First-principles data

With r²SCAN, we obtain for TiPdTeO6 (space group #149) a ρ of 5.93 g/cm³ and a cohesive energy of 4.72 eV/atom.
With r²SCAN, we obtain for Mo3Zr2Ge4 (space group #14) (non-spin-polarized) an E_f of -0.49 eV/atom.
Calculations on yavapaiite (KFeS2O8) with r2SCAN+U yield a ρ of 2.88 g/cm³. In the lab, it shows a density of 2.88 g/cm³ (yavapaiite).
With r2SCAN+rVV10, we obtain for MnSe (space group #129) a maximum atomic magnetic moment μ_max of 4.09 Bohr magnetons, a spontaneous magnetization of 0.00 T and an energy of the lowest non-ferromagnetic order relative to the ferromagnetic state of -348 meV per magnetic atom.
With r²SCAN, we obtain for Au2ThSi2 (space group #139) a rigidity modulus of 51 GPa and a Young's modulus of 137 GPa.
With r2SCANh, we obtain for CdSO4 (space group #63) a calculated minimum direct energy gap of 5.19 eV, a ρ of 4.41 g/cm³ and a formation energy ΔEcp relative to the most competing phases of -95 meV per atom. Experiment gives CdSO4 (Pmn21) a density of 4.691 g/cm³ (given as specific gravity).
With r²SCAN, we obtain for CuDySb2 (space group #129) an exothermicity of the O2 uptake reaction of 9.51 eV per molecule and a first-step gravimetric O2 capacity of 3.4 %.
With r²SCAN, we obtain for rammelsbergite (NiAs2) (space group Pnnm) an E_f of -0.28 eV/atom.
Calculations on TaYbO4 (space group #15) with GGA-PBE yield a mean atomic volume of 12.3 Å³/atom. When it is measured, the volume is 11.89 Å³/atom (diffraction).
With DD-r2SCANH with spin-orbit coupling, we obtain for GaMgSe2Br (space group #186) an energy by which the lowest direct gap exceeds the band gap with the DD-r2SCANH functional of 0.00 eV.
With r2SCAN+rVV10, we obtain for Ni2Cu3S12 (space group #10) (remark: the magnetic order is undecided) a magnetic moment of 0.10 μB per atom.
Calculations on NiTa3Se (space group #129) with r2SCAN+rVV10 yield an E_f of -0.21 eV/atom.
With r2SCAN+rVV10, we obtain for SrPbMnO4 (space group P4/mbm) an E_f of -2.21 eV/atom.
Calculations on A15 AuTi3 with r²SCAN yield a mean atomic volume of 16.4 Å³/atom. In experiments on it, the volume is 16.54 Å³/atom (diffraction).
With HSE, we obtain for Al2Ga3Lu3O12 garnet a calculated Eg of 5.71 eV.
Calculations on Mn3Ni5Be8 (space group I4/mmm) with r2SCAN+rVV10 yield a mean atomic volume of 9.4 Å³/atom.
With DD-r2SCANH with spin-orbit coupling, we obtain for NbCd2LuO6 (space group #146) a calculated Eg of 5.29 eV.
With HSE, we obtain for chalcopyrite GaAgTe2 a calculated Eg of 1.19 eV. In experiments on GaAgTe2 (I-42d), the band gap is 1.32 eV (chalcopyrite, direct).
With HSE, we obtain for InCuRb2Cl6 (space group #225) a calculated minimum direct energy gap of 1.23 eV.
With r²SCAN, we obtain for V3LiO6 (space group #58) an E_f of -2.55 eV/atom.
Calculations on Ta4CeB5 (space group #63) with GGA-PBE yield a ρ of 11.82 g/cm³, a formation energy ΔEcp relative to the most competing phases of 16 meV per atom, a cohesive energy of 7.54 eV/atom and a DOS(EF) of 0.46 per eV per atom.
Calculations on FeMnCaGe2 (space group #67) with r²SCAN yield a ρ of 5.38 g/cm³, a cohesive energy of 3.94 eV/atom and a DOS(EF) of 0.163 per eV per atom.
With r2SCAN+rVV10, we obtain for Mg3TeO6 (space group #148) a ρ of 4.50 g/cm³, a formation energy ΔEcp relative to the most competing phases of -46 meV per atom and a cohesive energy of 4.90 eV/atom. Measurements on it find a density of 4.47 g/cm³ (rhombohedral Mg3TeO6 type, X-ray density).
Calculations on CrAlY2O6 (space group #14) with a test of r2SCAN+U's magnetic order (no splitting calculated) yield an average altermagnetic splitting ⟨ΔE⟩ from HSE06 of 0.000 eV.